First-principles data

PtV$_2$Se$_6$ (C2/m), two-dimensional (2D) nanosheet, number of layers: 1 by HSE06+D3(BJ) -> theoretical bandgap 0.00 eV
Ti2Ag (I4/mmm), In substituting for Ti, 1 in 18 by DFT (LDA) -> average DOS within approximately ±0.4 eV of the Fermi level 0.823 states/eV per atom
LiH$_3$SO (C2/m) by HSE06+D3 -> nearest-neighbor distance averaged over O atoms 0.963 angstrom, nearest-neighbor distance averaged over S atoms 1.392 angstrom
Nb2Pt9Au (P4/mmm), Ti substituting for Nb, 1 in 8 by DFT-HSE06 (remark: doubtful: it includes the strain energy of another functional's geometry) -> substitutional energy -0.80 eV
ordered KTe$_{0.5}$Se$_{1.5}$ (P2$_1$/c) by DFT-PBEsol -> ΔH$_f$ -0.67 eV per atom
Ru$_3$IrCu$_2$Al$_6$ (P4/mmm), neutral interstitial O, 48-atom supercell, referenced to the pure elements by DFT-r2SCAN -> defect formation energy -2.20 eV
Ag$_6$ZnSn$_2$(110) surface (Immm), t$_{film}$ = 11.4 Å by DFT-PBEsol -> specific surface energy 0.55 J/m^2
BaMgAgGe$_2$ (I$\bar{4}$m2) by DFT-r2SCAN -> a 4.583 angstrom, length of lattice vector c 11.25 angstrom
Ni$_2$Si$_3$ (P$\bar{4}$c2) by DFT-r2SCAN -> average DOS within approximately ±0.4 eV of the Fermi level 0.362 states/eV per atom
Pt$_5$Ag$_3$ (Cmmm), neutral antisite Pt on the Ag sublattice (next to 4 Ag and 8 Pt), 32-site supercell by DFT-r2SCAN -> mean radial shift ⟨Δr⟩ of the defect's first neighbours (negative if inward) -0.018 angstrom, largest displacement magnitude among host-lattice atoms 0.045 angstrom
RuPt (P-6m2), (11-20) surface, 8.2 Å film by DFT-PBEsol -> average DOS within approximately ±0.2 eV of the Fermi level 1.420 states/eV per atom
TiVSn$_2$S$_8$ (P2/m), two-dimensional (2D) nanosheet, number of layers: 1 by HSE06+D3(BJ) (remark: doubtful) -> EA 6.06 eV
Ca$_3$Au$_4$Ge$_2$ (C2/m) by DFT-PBEsol -> average volume per atom 21.2 Å³ per atom
ordered Cd$_{0.125}$Zn$_{0.875}$S$_{0.75}$Se$_{0.25}$ (P1), neutral Zn vacancy (site 5 of 7), 32-site supercell by DFT-r2SCAN -> total magnetization of the cell 1.944 μ_B, largest local magnetic moment (spin contribution) 0.328 μ_B
Al3N2As (P63mc) by DFT-r2SCAN -> average DOS within approximately ±0.4 eV of the Fermi level 0.084 states/eV per atom
Hf$_3$RhPd$_2$Al$_3$(10$\bar{1}$0) surface (P$\bar{6}$2m), t$_{film}$ = 12.4 Å by mBEEF -> average DOS within approximately ±0.2 eV of the Fermi level 0.654 states/eV per atom
KAg3CdC6N6 (P312), neutral H interstitial, 34-atom cell by mBEEF -> theoretical largest energy gap near the Fermi level 1.848 eV, theoretical energy gap between occupied and unoccupied states 0.955 eV
TiPt$_2$Ga (P6$_3$/mmc) by TASK -> average DOS within approximately ±0.2 eV of the Fermi level 0.453 states/eV per atom
CaIrPtSi$_2$(100) surface (P4/nmm), t$_{film}$ = 4.1 Å by DFT-r2SCAN -> mean NN distance 2.493 angstrom, extent of the slab's atomic coordinates along the surface normal 2.099 angstrom, minimum interatomic distance 2.314 angstrom
antiperovskite Mn$_4$N by DFT-PBEsol (remark: doubtful) -> average volume per atom 10.0 Å³ per atom; vs measured: volume 11.57 Å³/atom (diffraction)
Y$_2$IrRh$_3$Ge$_4$ (P$\bar{4}$m2), neutral interstitial Ir, 30-site supercell by r²SCAN-L -> average DOS within approximately ±0.4 eV of the Fermi level 0.441 states/eV per atom
Y$_3$PtAl$_3$Ge$_2$ (P$\bar{6}$2m) by DFT-PBEsol -> average DOS within approximately ±0.2 eV of the Fermi level 0.420 states/eV per atom, G$_H$ 62.24 GPa, E$_{Hill}$ 154.6 GPa, C$_{11}$ 152.8 GPa, C$_{12}$ 68.48 GPa, C$_{13}$ 66.46 GPa
La$_4$BiP$_2$Te (P2/m) by PET-OMAD-S (machine-learned potential) -> average volume per atom 30.3 Å³ per atom
Ba$_2$NiP (R3m) by DFT-HSE06 -> average DOS within approximately ±0.2 eV of the Fermi level 0.539 states/eV per atom, mean carrier speed at the Fermi energy 4.102 10⁵ m/s
Ta$_2$MoS$_5$Se (Cm), two-dimensional (2D) nanosheet, thickness of 2 layers by rVV10 -> average DOS within approximately ±0.2 eV of the Fermi level 0.659 states/eV per atom
La$_{10}$Sn$_4$O$_3$ (I4/mmm), neutral La vacancy (site 3 of 4), 34-site supercell by DFT-PBEsol -> average DOS within approximately ±0.4 eV of the Fermi level 0.829 states/eV per atom
Sc$_3$Sn$_5$ (P$\bar{6}$2m) by DFT-r2SCAN -> density 6.235 g/cm³, mean NN distance 3.106 angstrom, a 8.217 angstrom, length of lattice vector c 3.317 angstrom, average distance from Sn to its 2 nearest neighbors 3.130 angstrom
Sr$_2$Pd$_2$Ga(100) surface (Fdd2), t$_{film}$ = 5.1 Å by DFT-PBEsol -> average DOS within approximately ±0.2 eV of the Fermi level 0.594 states/eV per atom
TaW$_2$S$_4$Se$_2$ (Cm), two-dimensional (2D) nanosheet, number of layers: 1 by DFT-r2SCAN (remark: doubtful) -> workfunction 5.48 eV
ordered MoS$_{1.25}$Te$_{0.75}$ (Pm), neutral antisite Mo on the Te sublattice (site 1 of 3), 24-site supercell by DFT (LDA) -> total magnetization of the cell 2 μ_B, largest local magnetic moment (spin contribution) 1.866 μ_B
wurtzite AlSb (P63mc) by PET-OMAD-S+D3(BJ) (machine-learned potential) -> average volume per atom 28.2 Å³ per atom; vs measured: AlSb (F-43m): volume 28.86 Å³/atom (diffraction)
SrPdSb (I4$_1$md), La at the Sr position, 1 out of 10 by DFT-PBEsol -> average DOS within approximately ±0.4 eV of the Fermi level 0.434 states/eV per atom